ζ-FeZn13, +2% biaxial (001) strain at constant perpendicular cell length
functional: DFT-PBE
mean distance to the nearest neighbour: 2.601 Å
shortest distance from Zn to its first shell of neighbours: 2.556 Å
longest distance from Zn to its first shell of neighbours: 3.231 Å

MgAu2SnSe4 (C2/m)
functional: PET-OMAD-S (machine-learned potential)
formation energy: -0.33 eV/atom

Fe3PtNi8 (Pmmm), biaxial ε_∥ = -1.5%, (001) plane
functional: DFT-PBEsol
lattice constant a: 3.489 Å
lattice constant b: 3.492 Å
lattice constant c: 10.74 Å
density: 10.56 g/cm³
mean distance to the nearest neighbour: 2.463 Å
shortest distance from Pt to its first shell of neighbours: 2.468 Å

SnC2O6 (C2)
functional: SevenNet-0 (machine-learned potential)
bulk modulus: 82 GPa

CsCl-type LaZn (Pm-3m), -2% biaxial strain in the (111) plane
functional: DFT (LDA)
lowest optical phonon at the zone centre (negative if imaginary): 110.9 cm⁻¹

Cu2InGaO4 (P-3m1), [1-100] axis strained uniaxially by +1.2%
functional: MACE-MPA-0 (machine-learned potential)
remark: without LO-TO splitting
highest zone-center phonon frequency: 657 cm-1

marcasite-type FeSe2, [001] axis strained uniaxially by +3%
functional: DFT-PBE
remark: doubtful; without LO-TO splitting
highest zone-center phonon frequency: 301 cm-1

Cd3Zn3S5Se (Cm), biaxial ε_∥ = +0.5%, (001) plane
functional: DFT-PBE
theoretical smallest direct gap: 1.368 eV

PbSi4C5 (R3m), +1% uniaxial strain along [0001]
functional: PBE+D3
volume: 12.0 Å³/atom

CoNi3Si2 (P21/m), +2.4% biaxial strain in the (001) plane
functional: DFT (LDA)
theoretical band gap: 0.00 eV

GaAlN2 (P3m1)
functional: DFT (LDA)
energy relative to the Pm structure: 3.89 meV/atom

HfMoN2 (P-6m2)
functional: DFT (LDA)
volume: 10.5 Å³/atom

Mg2PdAg (P4/mmm), biaxial ε_∥ = +3.6%, (110) plane
functional: DFT-PBE
density of states within about 0.2 eV of the Fermi level: 0.357 states/eV per atom
mean Fermi velocity: 9.351 10⁵ m/s
energy relative to the unstrained cell: 15.41 meV/atom
mean in-plane stress, positive in tension: 3.780 GPa

SrCaTi2O6 (P4mm)
functional: MACE-MPA-0+D3(BJ) (machine-learned potential)
formation energy: -3.35 eV/atom

HfZrO4 (P21/c)
functional: HSE06@PBE
theoretical smallest direct gap: 5.687 eV

2H-SiC
functional: EDIP (force field)
lowest optical phonon at the zone centre (negative if imaginary): 304.3 cm⁻¹

CuZnPb2O6 (R3)
functional: SevenNet-0 (machine-learned potential)
formation energy: -0.88 eV/atom

chalcopyrite CuAlS2
functional: vdW-DF-cx
theoretical smallest direct gap: 1.993 eV
experiment: band gap = 3.49 eV (chalcopyrite, direct)

Hf3TiN4 (Pm-3m)
functional: AM05
volume: 10.9 Å³/atom

orthorhombic PtSi (Pnma), biaxial ε_∥ = +2%, (100) plane
functional: DFT-PBE
density of states within about 0.2 eV of the Fermi level: 0.236 states/eV per atom

FeSe (P4/nmm)
functional: rev-vdW-DF2
remark: not the ground state; doubtful
volume: 18.2 Å³/atom
experiment: volume = 19.65 Å³/atom (293 K, diffraction)

TiCr2NbO8 (Cmmm)
functional: DFT-PBEsol
formation energy: -2.46 eV/atom

calcite-type MgCO3, biaxial ε_∥ = +1%, (0001) plane
functional: GLLB-SC
theoretical smallest direct gap: 8.924 eV

RuRhNiAl3 (P4mm)
functional: DFT-PBE
volume: 13.1 Å³/atom